Computed values

compound & symmetry & case & method & volume [Å³ per atom] & measured \\
\hline
spinel Zn₂SnO₄ & - & - & r2SCAN+rVV10 & 11.4 & - \\
InB3P2Sb2 & C2 & - & revPBE0 & 17.7 & - \\
rhombohedral In₄NAs₂Sb & R3m, No. 160 & - & DFT (r2SCAN) & 26.6 & - \\
tetragonal Nb-Cr-Re compound Nb₁₀CrRe & I4/mmm, No. 139 & - & DFT (r2SCAN) & 17.2 & - \\
rhombohedral Cs₃K₂AuSb₂ (cesium potassium gold antimonide) & R-3m, No. 166 & -1.2% biaxial strain parallel to (0001) & DFT (r2SCAN) & 40.5 & - \\
monoclinic ordered CdS₀.₇₅Te₀.₂₅ & Cm, No. 8 & -1% strain applied along the [100] axis & N12 & 27.0 & - \\
4H-SiC & - & - & AM05 & 10.3 & SiC (51-layer polytype, R3m): volume = 10.34 Å³/atom (diffraction) \\
tetragonal Nb-Ta-Mo compound Nb₂TaMo₂ & I4/mmm, No. 139 & - & DFT-PBEsol & 16.6 & - \\